Simulation summary

| compound | symmetry | system | functional | remark | result | expt. |
|---|---|---|---|---|---|---|
| WTe2 (tungsten ditelluride) | R3m | (0001) in-plane biaxial strain of +1.5% | r²SCAN+rVV10 | - | energy relative to the unstrained structure 5.460 meV atom⁻¹; mean biaxial stress (tension positive) 2.231 GPa | - |
| TiNi5 | Cmmm | ε_[001] = -2%, uniaxial | MEAM (force field) | - | lowest optical phonon frequency at Γ (imaginary shown as negative) 133.6 cm-1 | - |
| Cs2LiTlCl6 | Fm-3m | (001) in-plane biaxial strain of +1% | PBEsol | - | lowest optical phonon frequency at Γ (imaginary shown as negative) 34.47 cm-1; ⟨ε∞⟩ 3.518; long-wavelength index of refraction (isotropic average) 1.875 | - |
| VPt5 | Cmmm | - | r2SCAN | - | lowest optical phonon frequency at Γ (imaginary shown as negative) 92.20 cm-1 | - |
| ordered Pd2Ge0.5Si0.5 | P4/mmm | - | r2SCAN | - | E_form -0.5 eV/atom | - |
| LaAuSb | P63mc | - | MACE-MPA-0 (machine-learned potential) | - | volume per atom 28 Å3/atom | LaAuSb (P63/mmc): volume = 26.13 Å³/atom (295 K, diffraction) |
| In2GaAlAs3P | Cm | (001) in-plane biaxial strain of +2% | HSE06 | - | calculated Eg 1.1 eV | - |
| Y2AsN | P4/mmm | external pressure of 2.5 GPa | PBEsol | - | lowest optical phonon frequency at Γ (imaginary shown as negative) -165.3 cm-1 | - |
| CaCoRuGe2 | I-4m2 | - | PET-OMat-S (machine-learned potential) | - | elastic tensor component C44 51.69 GPa; isotropic Poisson ratio (VRH) 0.267; longitudinal acoustic velocity (polycrystalline average) 5.095 km s⁻¹; transverse sound velocity vt of the polycrystalline aggregate 2.871 km s⁻¹; θD from elastic constants 366.0 K | - |
| Cu2B2STeSe2 | C2 | - | PET-MAD-S 1.6 (machine-learned potential) | - | transverse sound velocity vt of the polycrystalline aggregate 2.935 km s⁻¹; θD from elastic constants 376.5 K | - |
| GaAl5PAs5 | P3m1 | (0001) in-plane biaxial strain of -2.4% | DD-r²SCANH | - | calculated Eg 2.1 eV | - |
| ScGaAl2N4 | Cmmm | ε_[100] = +1.5%, uniaxial | r2SCAN | - | calculated Eg 2.6 eV | - |
| Mo3W2Al | P4/mmm | - | PET-OMat-S (machine-learned potential) | without LO-TO splitting | ω_max(Γ) 309 cm-1 | - |
| ZrN (zirconium nitride) | P-62m | - | r2SCAN | - | unit-cell edge length a 5.474 Å; c 3.047 Å; D_calc 6.628 g/cm3; mean nearest-neighbour distance 2.218 Å; shortest Zr–X distance (X in the first shell) 2.197 Å; longest Zr–X distance (X = first-shell neighbor) 2.261 Å | ZrN (NaCl type, Fm-3m): density = 7.349 g/cm³ (X-ray density) |
| AuCu4 | I4/mmm | - | r2SCAN | - | volume per atom 13 Å3/atom | - |
| Mo3S3Se2Te | Cm | - | evGW0@r²SCAN | - | calculated Eg 1.3 eV | - |
| Au3AgZn2 | P4/mmm | - | r2SCAN | - | E_form -0.2 eV/atom | - |
| ordered Ni3Sb0.5As0.5 | Cmmm | - | r2SCAN | - | calculated Eg 0.0 eV | - |
| cubic zinc selenide | - | ε_[110] = +3%, uniaxial | PET-OMat-S+D3(BJ) (machine-learned potential) | - | volume per atom 23 Å3/atom | unstrained ZnSe (F-43m): volume = 22.55 Å³/atom (diffraction) |
| BaBeSbH | P3m1 | - | LAK | - | E_form -0.7 eV/atom | - |
| Cd2SiGePAs3 | P1 | - | WC | - | calculated smallest valence-to-conduction band gap at the same k-point 0.356 eV | - |
| Ti2SiO6 | P-31m | - | TASK | - | calculated smallest valence-to-conduction band gap at the same k-point 3.012 eV | - |
| HfZrTiSe5S | Cm | - | r²SCAN+D3(BJ) | - | volume per atom 24 Å3/atom | - |
| Zn5S2SeTe2 | R3m | ε_[1-100] = +1%, uniaxial | GW (G₀W₀@PBEsol) | - | calculated smallest valence-to-conduction band gap at the same k-point 1.165 eV | - |